Calculated properties

| Formula | Space group | Case | Functional | Cell volume per atom [Å³/atom] | experiment |
|---|---|---|---|---|---|
| Bi2S2Se | Pnnm | - | PET-OMAD-S+D3(BJ) (machine-learned potential) | 27.6 | - |
| monoclinic SnRhTe | #14 | (010) plane strained biaxially by +3% | DFT-HSE06 | 23.1 | - |
| hexagonal Ga3PdSr2 | #187 | - | DFT-r2SCAN | 25.3 | - |
| orthorhombic Ti4MgN5 | #71 | - | DFT-HSE06 | 9.4 | - |
| rhombohedral FeY8Sb3Te4 | #166 | - | DFT-PBEsol | 27.8 | - |
| orthorhombic Ti2PbCaO6 | #38 | - | DFT-PBEsol | 11.9 | - |
| monoclinic C14H24Pb2 | #12 | - | HSE06+D3 | 11.1 | - |
| monoclinic TiHf5C2N4 | #12 | (001) plane strained biaxially by +0.5% | PET-MAD-S 1.6 (machine-learned potential) | 11.7 | - |
| tetragonal Cu2VGe | #139 | +2% uniaxial strain parallel to [110] | DFT-PBEsol | 12.8 | - |
| monoclinic TaLaBa2O6 | #12 | - | DFT-PBEsol | 15.8 | - |
| cubic ordered Sr0.75Ca0.25Se | #221 | - | BLYP | 31.5 | - |
| A15 elemental tantalum | - | - | EAM (force field) | 18.5 | Ta (P-421m): volume 18.34 Å³/atom (diffraction) |
| orthorhombic PdV2Ta6 | #71 | - | DFT-HSE06 | 16.6 | - |
| rhombohedral tungsten(IV) oxide | #160 | - | r²SCAN+D3(BJ) | 11.4 | WO2 (P21/c): volume 11.09 Å³/atom (diffraction) |
| hexagonal Au2Lu | #191 | - | BEEF-vdW | 21.7 | - |
| orthorhombic Al6MoTi | #67 | 8 GPa | DFT-PBEsol | 14.3 | - |